RuTi [Pm-3m, cubic], constrained to the RuAl lattice / GGA-PBEsol / bulk modulus: 311 GPa
rock-salt NSc / GGA-PBE / bulk modulus: 199 GPa; vs observed: bulk modulus = 221 GPa (powder, synchrotron XRD in a diamond anvil cell to 53.9 GPa)
rhombohedral CuO2Sc / LDA / bulk modulus: 163 GPa
rock-salt CsH / GGA-PBEsol / bulk modulus: 10 GPa; vs observed: bulk modulus = 7.6 GPa (X-ray diffraction)
AlRu2Ta3 [P4/mmm, tetragonal] / GGA-PBEsol / bulk modulus: 202 GPa
alpha-Ta, P = 16 GPa / PET-OMAD-S (machine-learned potential) / bulk modulus: 235 GPa; vs observed: Ta (Im-3m) at ambient pressure: bulk modulus = 200 GPa (300 K)
In3NP2 [P3m1, trigonal] / GGA-PBEsol / bulk modulus: 77 GPa
C2SiTi [R3m, rhombohedral] / GGA-PBEsol / bulk modulus: 190 GPa
BeO [P42/mnm] / GGA-PBEsol / bulk modulus: 204 GPa; vs observed: BeO (P63mc): bulk modulus = 214 GPa (ultrasonics)
hexagonal CdTe / GGA-PBEsol / bulk modulus: 42 GPa; vs observed: CdTe (F-43m): bulk modulus = 43.7 GPa
LiNa3Te2 [Pn-3m, cubic] / PET-OMAD-S (machine-learned potential) / bulk modulus: 21 GPa
pyrite-type RuS2 [Pa-3] / GGA-PBEsol / bulk modulus: 197 GPa
BeHgS2 [P-4m2, tetragonal] / PET-OMAD-S (machine-learned potential) / bulk modulus: 74 GPa
Pd [Fm-3m] / GGA-PBEsol / bulk modulus: 205 GPa; vs observed: bulk modulus = 189 GPa (isothermal)
Ag2AlLi [Fm-3m, cubic] / PET-OMAD-S (machine-learned potential) / bulk modulus: 80 GPa
GeSi [P-6m2, hexagonal], biaxially strained by +1.2% in the (0001) plane / GGA-PBEsol / bulk modulus: 74 GPa
AlCl3 [R-3c, rhombohedral] / PET-OMAD-S (machine-learned potential) / bulk modulus: 41 GPa
C4NbZr3 [Pm-3m, cubic] / GGA-PBEsol / bulk modulus: 257 GPa
hexagonal close-packed Lu / PET-OMAD-S (machine-learned potential) / bulk modulus: 48 GPa; vs observed: bulk modulus = 47.6 GPa (hcp, 300 K)
HfNbC2 [P4/mmm], 1 + 1 superlattice / rev-vdW-DF2 / bulk modulus: 275 GPa
Cu2Ge [P4/nmm] / GGA-PBEsol / bulk modulus: 126 GPa
Li2MgPb [Fm-3m, cubic] / LDA / bulk modulus: 35 GPa
IrSi3Zr [I4mm, tetragonal] / GGA-PBEsol / bulk modulus: 161 GPa
C [Fd-3m], at 6 GPa / GGA-PBE / bulk modulus: 455 GPa; vs observed: C (diamond, Fd-3m) at ambient pressure: bulk modulus = 442 GPa (ultrasonic measurement)